Within r²SCAN+U, FeMoO4 (ferrous molybdate) (space group No. 13) is found to have a volumetric mass density of 5.37 g/cm3 and an energy relative to the most stable decomposition products of 8 meV atom⁻¹. In the lab, FeMoO4 (β (MnMoO4 type, monoclinic), C2/m) shows a density of 4.368 g/cm³ (X-ray density). Mg5AgGa2 (space group I4/mcm) was studied in r2SCAN meta-GGA, where its atomic volume equals 19.8 Å³/atom. MgNi2O4 (001) (space group No. 141) was studied in r²SCAN+U+rVV10, where its ionization potential (IP) equals 5.84 eV. CaV3O8 (space group No. 11) was studied in r2SCAN meta-GGA, where its volumetric mass density equals 3.55 g/cm3, its energy relative to the most stable decomposition products equals 15 meV atom⁻¹ and its cohesive energy of the solid equals 5.99 eV per atom. Within r2SCAN meta-GGA, Fe2TiGa (space group Fm-3m) is found to have a volumetric mass density of 7.19 g/cm3, an energy relative to the most stable decomposition products of 106 meV atom⁻¹, a cohesive energy of the solid of 4.39 eV per atom and a density of states at the Fermi level of 1.40 per eV per atom. A neutral C vacancy in NaCl-type hafnium monocarbide was studied in r2SCAN meta-GGA, where its change in net magnetic moment per vacancy equals 0.00 μ_B. Within r2SCAN meta-GGA, the (110) surface of HfGe2O6 (space group C2/c) is found to have a surface energy σ of 0.90 J/m2. Within r²SCAN+U, the (011) surface of InVO4 (space group Cmcm) is found to have an ionization potential (IP) of 7.91 eV. Within r2SCAN meta-GGA, ScZr2Bi (110) (space group No. 82) is found to have a surface energy σ of 1.00 J/m2. Within r²SCAN+rVV10, YAg2 (space group No. 139) is found to have an atomic volume of 20.9 Å³/atom. Within r²SCAN+rVV10, filled skutterudite LaOs4Sb12 (301) is found to have a surface energy σ of 1.34 J/m2. Cd15Be8ZrO24 (space group No. 1) was studied in r2SCAN meta-GGA, where its bulk modulus B equals 133 GPa. Within r2SCAN meta-GGA, an interstitial He atom in Zr4C3N (space group No. 166) is found to have an interstitial helium binding energy of -3.57 eV, a lattice volume expansion due to a single helium interstitial of 5.6 Å^3 and a net cell magnetic moment change ΔM for one added He atom of 0.00 μ_B. La2PdSb2 (space group No. 186) was studied in r²SCAN+rVV10, where its enthalpy of formation equals -1.36 eV per atom. Within the study of doping limits (r²SCAN+rVV10, against HSE06's band edges), Cs2SiSe4 (space group No. 12) is found to have a p-type Fermi-level pinning energy above the valence-band maximum of -0.23 eV. BaSr2CoO5 (space group No. 140) was studied in HSE06 hybrid DFT, where its theoretical minimum direct band gap equals 1.98 eV, its volumetric mass density equals 5.41 g/cm3 and its energy relative to the most stable decomposition products equals -5 meV atom⁻¹. Within r2SCAN meta-GGA, Fe5Sn (01-12) (space group No. 164) is found to have a surface energy σ of 1.82 J/m2. Sr2Au3As (space group No. 69) was studied in r2SCAN meta-GGA, where its total magnetic moment per atom equals 0.00 μB/atom. Hg3In2Te6 (space group No. 5) was studied in HSE06 hybrid DFT, where its theoretical electronic band gap equals 1.00 eV. In the lab, Hg3In2Te6 (phase not stated) shows a band gap of 0.78 eV (100 K). Within r2SCAN meta-GGA, grossular (Ca3Al2Si3O12) is found to have an atomic volume of 10.4 Å³/atom. Experiment gives it a volume of 10.37 Å³/atom (103 K, diffraction). CdZn4Te4S (space group No. 44) was studied in r2SCAN meta-GGA, where its volumetric mass density equals 5.47 g/cm3, its energy relative to the most stable decomposition products equals 29 meV atom⁻¹ and its cohesive energy of the solid equals 2.52 eV per atom. Mg2CdS3 (space group Fdd2) was studied in r2SCAN meta-GGA, where its splitting between the lowest and next conduction bands at the conduction band minimum equals 1.07 eV, its minimum energy spacing between the highest and second-highest valence bands near the band edge equals 0.00 eV, its hole effective mass in the lightest direction equals 1.01 m_0, its largest principal effective mass of holes equals 3.27 m_0, its depth of the highest opposite-spin valence state below the valence band maximum equals 0.00 eV and its splitting between the top two valence bands at the VBM equals 0.01 eV. Bi4TeS5 (space group Cm) was studied in r²SCAN+rVV10, where its rigidity modulus equals 19 GPa and its Young's modulus equals 48 GPa. Within r2SCAN meta-GGA, CeCu2In (space group No. 225) is found to have an enthalpy of formation of -0.29 eV per atom.